Calculated properties

Calculations on NiCuAl2 (Cmme) with DFT-LDA (remark: doubtful: it includes the strain energy of another functional's geometry) yield a ΔEf of -0.40 eV per atom.

With GGA-PBEsol, we obtain for orthorhombic Co₂FeB (Pnma, #62) (biaxially strained by +1% in the (100) plane) a magnetic moment per atom of 1.12 μ_B/atom.

With HSE06 hybrid DFT, we obtain for tetragonal ZnCdMg₂Te₄ (I4̄2m, #121) (biaxially strained by -2% in the (001) plane) a calculated min. direct gap of 2.423 eV, a strain energy Es of 4.148 meV/atom and an average in-plane stress (tensile positive) of -0.955 GPa.

With GGA-PBEsol, we obtain for triclinic Ga₂Sb₂Te₅Se (P1, #1) a ΔEf of -0.16 eV per atom.

With MACE-MPA-0 (machine-learned potential), we obtain for tetragonal CrBaS₂ (P4/nmm, #129) (biaxially strained by -1.5% in the (001) plane) a volume per atom of 24.1 Å³ per atom.

Experiment gives WS2 (P63/mmc) a band gap of 1.49 eV (scanning tunnelling spectroscopy). Calculations on tungstenite (tungsten disulfide) (P6₃/mmc, #194) with DFT-LDA yield a calculated band gap Eg of 0.96 eV.

With r²SCAN+rVV10, we obtain for orthorhombic Cd₄Sn₄Te₃Se₅ (Cmm2, #35) a directionally averaged hole effective mass (harmonic mean) of 0.286 m_0.

With r2SCAN meta-GGA, we obtain for trigonal Al₂Ga₆Se₅S₃ (P3m1, #156) a calculated band gap Eg of 1.46 eV.

Calculations on cubic GaY₃O (Pm3̄m, #221) with GGA-PBEsol yield a volume per atom of 20.0 Å³ per atom.

Calculations on Na2AgAuSe2 (P-6m2) with GGA-PBEsol (remark: without LO-TO splitting) yield an ω_max(Γ) of 184 cm^-1.

Calculations on orthorhombic Co₃MnTe₂Se₂ (Cmm2, #35) with GGA-PBEsol yield a magnetic moment per atom of 0.24 μ_B/atom.

With GGA-PBEsol, we obtain for Ti2CrN3 (I4/mmm) (-2.25% biaxial strain in the (001) plane, other dimensions held) a strain energy Es of 23.40 meV/atom and an average in-plane stress (tensile positive) of -19.25 GPa.

With GGA-PBEsol, we obtain for orthorhombic InAg₂AsS₄ (Aem2, #39) a volume per atom of 23.1 Å³ per atom.

Calculations on trigonal Cu₅Pt₄Co₃ (P3m1, #156) with EAM (force field) yield a modulus of rigidity (Hill average) of 46.94 GPa, an E_Hill of 128.4 GPa, a stiffness matrix element C11 of 229.6 GPa, a stiffness matrix element C12 of 148.9 GPa, a stiffness matrix element C13 of 111.3 GPa and a stiffness matrix element C33 of 260.8 GPa.

With HSE06 hybrid DFT, we obtain for trigonal HgCdBeSe₃ (P3m1, #156) (biaxially strained by +1% in the (0001) plane) a (0001) out-of-plane strain of -0.682 %.

Calculations on tetragonal OsU₂C₂ (I4/mmm, #139) (biaxially strained by +1.2% in the (001) plane) with PET-OMat-S (machine-learned potential) yield a lowest zone-center optical phonon frequency (negative if imaginary) of 97.25 cm^-1.

Calculations on W5SiN6 (P3m1) with r2SCAN meta-GGA yield a ΔEf of -0.30 eV per atom.

Calculations on hexagonal Ir₃PtGe₂ (P6̄m2, #187) with r2SCAN meta-GGA yield a unit-cell parameter a of 4.252 Å, a c lattice constant of 5.600 Å, a volumetric mass density of 17.37 g/cc and an average nearest-neighbor distance of 2.560 Å.

Calculations on trigonal Mo₂SnSe₈ (P3̄m1, #164) with rev-vdW-DF2 yield a ΔEf of 0.04 eV per atom.

Calculations on cubic AgRh₇ (Fm3̄m, #225) with HSE06 hybrid DFT yield a bulk modulus of 256 GPa.

With r2SCAN meta-GGA, we obtain for trigonal Mn₆O (P3̄1m, #162) a volume per atom of 9.9 Å³ per atom.

With r²SCAN+D3(BJ), we obtain for monoclinic IrCuI₆ (C2/m, #12) a volume per atom of 32.6 Å³ per atom.

With DFT-LDA, we obtain for O3-sodium cobalt oxide (R3̄m, #166) (uniaxial strain ∥ [11̄00]: +1%) (remark: doubtful) an average electron effective mass of 1.06 m_0.

With HSE06 hybrid DFT, we obtain for orthorhombic Au₅PtRhFe (Pmm2, #25) a mean density of states in a window of roughly ±0.2 eV centred on EF of 0.338 states/eV per atom, a DOS spin polarization near EF of -23.07 % and a largest on-site spin moment of 3.686 μB.